GeBiSbTe4, sheet, +3% uniaxial strain along a shortest lattice vector, other dimensions held
functional: PBEsol
theoretical E_gap: 0.17 eV

Mn3Ni3Ge2 [R-3m]
functional: PBE
calculated density: 8.520 g/cm^3
mean distance to the closest neighbouring atom: 2.458 Å
lattice parameter a: 4.057 Å
unit-cell parameter c: 19.94 Å
mean distance between the nickel site and the 8 closest atoms: 2.487 Å

Ba₂SrTi₃O₉ [Cmmm], ε_biax = -0.5% in the (001) plane
functional: PBEsol
atomic volume: 12.2 Å³/atom

SnGe₇ [R3m], ε_biax = -1.5% in the (0001) plane
functional: GFN1-xTB (tight binding)
theoretical E_gap: 0.00 eV
experiment: SnGe7 (alloy, Fd-3m): band gap 0.49 eV (film, 4 K, photoluminescence peak)

Ba2PrNiSe5 [Cmc21]
functional: PBE
enthalpy of formation: -1.72 eV per atom

InGaAs₂ [Cm]
functional: PBEsol
atomic volume: 25.5 Å³/atom

Na₆Li₂Ni₅O₁₀ [Cm]
functional: PBE+U
atomic volume: 12.5 Å³/atom

K₂IrMoO₆ [P4/mmm]
functional: r2SCAN
enthalpy of formation: -1.70 eV per atom

WMoSe4 [P-3m1], +1.5% biaxial strain in the (0001) plane
functional: PBE0@PBE
theoretical lowest direct bandgap: 2.461 eV
experiment: unstrained WMoSe4 (alloy, P63/mmc): smallest direct gap 1.56 eV (optical absorption at room temperature)

GeSi₃O₈ [P3], ε_biax = -1.2% in the (0001) plane
functional: rigid-ion Morse (force field)
atomic volume: 17.3 Å³/atom

RbAu3S2 [C2/m]
functional: PBE
lattice parameter a: 20.56 Å
length of lattice vector b: 4.484 Å
unit-cell parameter c: 8.576 Å
calculated density: 6.840 g/cm^3
mean distance to the closest neighbouring atom: 2.524 Å
lattice angle β of the conventional cell: 114.6 °

WMo₂ReS₈ [P3m1], ε_biax = -2% in the (0001) plane
functional: PBE+D3(BJ)
net magnetic moment μ: 0.00 μB per atom

MnO2 [Fm-3m]
functional: LDA
net magnetic moment μ: 0.33 μB per atom

Cu₃SiTe [Pmmm]
functional: PBE
density of states within about 0.2 eV of the Fermi energy: 0.464 states/eV per atom

Li₄InVO₆ [Cm], ε_biax = -1% in the (001) plane
functional: PBEsol
maximum first-shell O–neighbour separation r_max: 1.964 Å
(001) out-of-plane strain: 1.129 %

defect chalcopyrite cadmium gallium selenide [I4̄], ε_biax = -1% in the (001) plane
functional: r2SCAN
m_e*: 0.17 mₑ
experiment: unstrained CdGa2Se4 (I-4): electron mass 0.14 m_e (single crystal, 13 K, analysis of measured exciton spectra)

CsKMgSe₂ [P4̄m2]
functional: PBEsol
C33: 45.56 GPa
C44: 7.06 GPa
polycrystalline Poisson's ratio ν (Hill average): 0.344
polycrystalline longitudinal sound velocity: 3.251 km s⁻¹
aggregate shear-wave velocity V_S: 1.585 km s⁻¹
θ_D from elastic constants: 164.5 K

Heusler LuAu₂In
functional: PBE
atomic volume: 20.7 Å³/atom
experiment: volume 19.84 Å³/atom (diffraction)

Cd2InGa3O8 [R-3m]
functional: MACE-MPA-0 (machine-learned potential)
K_0: 139 GPa

B₂NP [R3m]
functional: LDA
G_VRH: 197.6 GPa
Young's modulus (Voigt–Reuss–Hill average): 461.6 GPa
C11: 469.8 GPa
C12: 99.57 GPa
C13: 81.53 GPa
C33: 637.2 GPa

nickel gallium sulfide (NiGa₂S₄) [C2/m], under uniaxial strain of +1.5% in the [010] direction
functional: rev-vdW-DF2
lattice parameter a: 6.247 Å
length of lattice vector b: 3.668 Å
unit-cell parameter c: 11.97 Å
calculated density: 3.951 g/cm^3
mean distance to the closest neighbouring atom: 2.283 Å
shortest S nearest-neighbour distance: 2.234 Å

TaNbAsP [Imm2]
functional: PET-OMAD-S (machine-learned potential)
enthalpy of formation: -0.86 eV per atom

CaF2 [Pmc21]
functional: PBEsol
enthalpy of formation: -3.77 eV per atom
experiment: CaF2 (fluorite, Fm-3m): formation enthalpy -1219.6 kJ/mol, or -4.2134 eV/atom (298.15 K)

Zn₅SSe₃Te [Imm2], ε_biax = +1.5% in the (001) plane
functional: PBEsol
atomic volume: 23.0 Å³/atom

HfCoGa₅ [P4/mmm]
functional: PBE
lattice parameter a: 4.154 Å
unit-cell parameter c: 6.630 Å
calculated density: 8.507 g/cm^3
mean distance to the closest neighbouring atom: 2.578 Å
shortest Co nearest-neighbour distance: 2.453 Å
maximum first-shell Co–neighbour separation r_max: 2.453 Å

gamma′-Ni3Al [Pm-3m], at 12 GPa
functional: PBEsol
lattice parameter a: 3.458 Å
calculated density: 8.156 g/cm^3
mean distance to the closest neighbouring atom: 2.445 Å
shortest Ni nearest-neighbour distance: 2.445 Å
maximum first-shell Ni–neighbour separation r_max: 2.445 Å
change in cell volume: -5.119 %
experiment: Ni3Al (L12, Pm-3m) at ambient pressure: a = 3.567 Å (polycrystal, X-ray diffraction); Ni3Al (Pm-3m) at ambient pressure: density 7.5 g/cm³

Co₃PdSi₄ [R3]
functional: PBEsol
atomic volume: 11.4 Å³/atom

MgHgZn₃Se₅ [R3m]
functional: PET-MAD-S 1.6 (machine-learned potential)
minimum optical phonon frequency ω_min at the Γ point (imaginary modes negative): 23.13 1/cm

ZrNbCl₆ [Fm3̄m]
functional: SevenNet-0 (machine-learned potential)
enthalpy of formation: -1.26 eV per atom

Sr₂TiZrO₆ [P4/mmm]
functional: SevenNet-l3i5 (machine-learned potential)
atomic volume: 13.6 Å³/atom

AuZnP3 [C2/m], -3% uniaxial strain along [100]
functional: SevenNet-0 (machine-learned potential)
strain energy per atom: 3.520 meV per atom
uniaxial normal stress (compression negative): -1.919 GPa

ζ′-Ag₂Ga, under 3 GPa
functional: PBE+D3(BJ)
remark: doubtful
DOS at the Fermi level: 0.335 states/eV per atom